Computed values

Within vdW-DF, Ti₂BiSbO₆ (space group Cm, #8) is found to have a volume of 14.3 Å³/atom.
NbAlSr₃O₇ (space group I4mm, #107) was studied in DFT-PBEsol, where its volume equals 13.0 Å³/atom.
Within DFT-PBE, VTi₂ZrSi₄ (space group Pmm2, #25) is found to have a volume of 15.6 Å³/atom.
Within r2SCAN+D3(BJ), In4Sb3P (space group P-43m) is found to have a volume of 32.2 Å³/atom.
In4Ga2PAs5 (space group P3m1) (at 1.5 GPa) was studied in MACE-MPA-0 (machine-learned potential), where its volume equals 26.5 Å³/atom.
Within DFT-PBE, Zn₄CdSSe₄ (space group R3m, #160) (+1.5% uniaxial strain along [0001]) is found to have a volume of 24.2 Å³/atom.
BiSb₃S₂Te₄ (space group Cm, #8) (+1.6% uniaxial strain along [100]) was studied in PET-MAD-S 1.6+D3(BJ) (machine-learned potential), where its volume equals 30.6 Å³/atom.
Within PET-OMat-S (machine-learned potential), AlGaIn₂N₄ (space group Aem2, #39) is found to have a volume of 13.4 Å³/atom.
AlGa₃N₄ (space group Cm, #8) (+2% biaxial strain in the (100) plane) was studied in DFT-PBE, where its volume equals 11.8 Å³/atom.
RuAg₂LuO₄ (space group C2/m, #12) was studied in SevenNet-0 (machine-learned potential), where its volume equals 14.5 Å³/atom.
Within optB88-vdW, ReWSe₄ (space group Pm, #6) is found to have a volume of 21.9 Å³/atom.
GeHfCSn (space group P3m1, #156) was studied in DFT-PBEsol, where its volume equals 19.2 Å³/atom.
Within MACE-MPA-0 (machine-learned potential), NiIr (space group R3̄m, #166) is found to have a volume of 12.9 Å³/atom.
Zn₂SSe (space group Cm, #8) (-0.5% biaxial strain in the (100) plane) was studied in DFT-PBEsol, where its volume equals 20.6 Å³/atom.
TiGeSi2N4O2 (space group P1) (+2% uniaxial strain along [010]) was studied in PET-OMAD-S (machine-learned potential), where its volume equals 13.6 Å³/atom.
Within DFT-r2SCAN, CrMo2N3 (space group P-3m1) is found to have a volume of 9.4 Å³/atom.
Within DFT (LDA), Hf3NbC4 (space group Pm-3m) (at 16 GPa) is found to have a volume of 11.1 Å³/atom.
W₂TaN₃ (space group P6̄m2, #187) (+1% uniaxial strain along [0001]) was studied in DFT-PBEsol, where its volume equals 10.3 Å³/atom.
Within PET-OMat-S (machine-learned potential), Li2CdSiSe4 (space group I-4) (+2.4% biaxial strain in the (001) plane) is found to have a volume of 25.4 Å³/atom.
Within SevenNet-0 (machine-learned potential), cubic KCdF3 (space group Pm-3m) is found to have a volume of 17.9 Å³/atom. In the lab, KCdF3 (Pnma) shows a volume of 16.13 Å³/atom (diffraction).
Within GFN1-xTB (tight binding), GaAl₂P₂As (space group P3m1, #156) is found to have a volume of 21.9 Å³/atom.
E-phase NiTiSi (+1.5% uniaxial strain along [010]) was studied in DFT-PBE, where its volume equals 13.3 Å³/atom. In the lab, unstrained NiTiSi (Pnma) shows a volume of 13.19 Å³/atom (diffraction).
CGeSi₁₄ (space group P4̄2m, #111) was studied in PET-OMAD-S (machine-learned potential), where its volume equals 18.7 Å³/atom.
2H-carborundum (space group P6₃mc, #186) (started as wurtzite) was studied in vdW-DF-C09, where its volume equals 10.6 Å³/atom. Experimentally, it has a volume of 10.34 Å³/atom (diffraction).
SnNiCoSi (space group P4mm, #99) (-1.5% biaxial strain in the (001) plane) was studied in DFT-r2SCAN, where its volume equals 13.6 Å³/atom.
H2CdO2 (space group P-3m1) was studied in MACE-MPA-0+D3(BJ) (machine-learned potential), where its volume equals 10.1 Å³/atom. In the lab, H2CdO2 (Cm) shows a volume of 9.85 Å³/atom (diffraction).
zinc-blende ZnS (space group F-43m) was studied in PET-OMat-S (machine-learned potential), where its volume equals 20.2 Å³/atom. In experiments on it, the volume is 19.78 Å³/atom (diffraction).
Within revTPSS, θ-dinickel silicide is found to have a volume of 10.6 Å³/atom. In the lab, Ni2Si (P63/mmc) shows a volume of 10.51 Å³/atom (diffraction).
InCa₃ (space group Fm3̄m, #225) was studied in MACE-MPA-0 (machine-learned potential), where its volume equals 31.9 Å³/atom.
Within DFT-PBEsol, In₂Ti₄BO (space group P3̄m1, #164) is found to have a volume of 15.0 Å³/atom.
Cu2GaAlO4 (space group C2/m) was studied in DFT-PBEsol, where its volume equals 10.4 Å³/atom.
Al₃Ga₅Se₈ (space group P3m1, #156) (+2% biaxial strain in the (0001) plane) was studied in r2SCAN+D3(BJ), where its volume equals 25.3 Å³/atom.